| compound | space group | case | theory | result | experiment |
|---|---|---|---|---|---|
| Cu2GaAlO4 | C2/m | biaxial ε∥ = -0.5%, (001) plane | PET-OMat-S (machine-learned potential) | volume per atom 10.7 Å³ per atom | - |
| InGa3N4 | P3m1 | biaxial ε∥ = +0.5%, (0001) plane | DFT-PBEsol | theoretical direct gap Eg,dir 0.683 eV | InGa3N4 (alloy, P63mc): band gap 2.55 eV (film, 105 nm, 295 K, optical transmission) |
| Heusler MgNi2In | Fm-3m | - | DFT-PBEsol | DOS(EF) 0.580 states/eV per atom; avg. Fermi velocity vF 5.990 10⁵ m/s | - |
| K2Be2AsSb | P-6m2 | - | DFT-PBEsol | elastic tensor component C13 8.27 GPa; elastic tensor component C33 52.92 GPa; elastic tensor component C44 16.80 GPa; polycrystalline Poisson's ratio ν (Hill average) 0.205; polycrystalline longitudinal sound velocity 4.727 km/s; vt (polycrystal) 2.880 km/s | - |
| Ba3TiO5 | I4/mcm | biaxial ε∥ = +1%, (110) plane | DFT-PBE | a-axis lattice constant 7.429 angstrom; lattice parameter c 12.10 angstrom; calculated density 5.370 g/cm3; ⟨dNN⟩ 2.249 angstrom; shortest O–neighbor distance in the first coordination shell 1.828 angstrom; longest O–X distance (X = first-shell neighbor) 3.025 angstrom | - |
| Na2AgScF6 | Fm-3m | - | DFT-r2SCAN | volume per atom 16.2 Å³ per atom | - |
| LaMnFeGe2 | I-4m2 | - | DFT-PBE | a-axis lattice constant 4.106 angstrom; lattice parameter c 10.69 angstrom; calculated density 7.278 g/cm3; ⟨dNN⟩ 2.582 angstrom | - |
| InAl3As4 | P-43m | - | PET-OMAD-S (machine-learned potential) | volume per atom 24.1 Å³ per atom | - |
| TlInAsBr | Fmmm | - | DFT (LDA) | theoretical bandgap 0.00 eV | - |
| GeSi3O8 | Immm | biaxial ε∥ = +1.5%, (010) plane | DFT-PBEsol | lowest optical phonon frequency at Γ (imaginary shown as negative) 207.2 cm^-1 | - |
| SnSi3 | P-4m2 | biaxial ε∥ = +1.5%, (001) plane | GFN1-xTB (tight binding) | lowest optical phonon frequency at Γ (imaginary shown as negative) 75.50 cm^-1 | - |
| NaMgSb | P4/nmm | - | PET-MAD-S 1.6 (machine-learned potential) | bulk modulus K 29 GPa | - |